DFT results

With r2SCAN meta-GGA, we obtain for La6Ir3O (lanthanum iridium oxide) in Cmc21, #36 a volume of 28.3 Å^3/atom.
With r2SCAN meta-GGA, we obtain for TiIr7 in Fm-3m a volume of 14.2 Å^3/atom.
Calculations on the Sc-In-Sn compound Sc2InSn2 in P4/mbm, #127 with r2SCAN meta-GGA yield a volume of 23.9 Å^3/atom.
Calculations on Bi4Ca12PN3 in Im-3m, #229 with r2SCAN+rVV10 yield a volume of 24.9 Å^3/atom.
With r2SCAN+U, we obtain for Ba3YU2O9 (barium yttrium uranium oxide) in Cm, #8 a volume of 17.0 Å^3/atom.
With r2SCAN meta-GGA, we obtain for the Pr-Zn compound Pr2Zn17 in R-3m, #166 a volume of 16.0 Å^3/atom. In the lab, it shows a volume of 16.58 Å³/atom (diffraction).
With r2SCAN meta-GGA, we obtain for Mg2ScO6P in C2/c, #15 a volume of 11.4 Å^3/atom.
Calculations on MgCu4As2 (magnesium copper arsenide) in P42/mnm, #136 with r2SCAN meta-GGA yield a volume of 14.8 Å^3/atom.
With r2SCAN meta-GGA, we obtain for Na3Pb2US6 (sodium lead uranium sulfide) in C2/m, #12 a volume of 24.4 Å^3/atom.
Calculations on the Ca-Mg-Zn-Al compound Ca2MgZn3Al4 in P-4m2, #115 with r2SCAN meta-GGA yield a volume of 20.1 Å^3/atom.
With r2SCAN meta-GGA, we obtain for Sr2Na4SiP4 in Cc, #9 a volume of 24.6 Å^3/atom.
With r2SCAN meta-GGA, we obtain for Pd8GeTe2 in C2/m, #12 a volume of 16.7 Å^3/atom.
With r2SCAN meta-GGA, we obtain for the Sc-Fe-Ga compound ScFe2Ga in Pmma, #51 a volume of 15.4 Å^3/atom.
Calculations on BaHf3N4 (barium hafnium nitride) in P63/mmc, #194 with r2SCAN meta-GGA yield a volume of 13.4 Å^3/atom.
With r2SCAN meta-GGA, we obtain for CsRbPbF6 (cesium rubidium lead fluoride) in P312, #149 a volume of 24.5 Å^3/atom.
With r2SCAN meta-GGA, we obtain for Sr3SnRuO7 (strontium tin ruthenium oxide) in I4mm, #107 a volume of 13.7 Å^3/atom.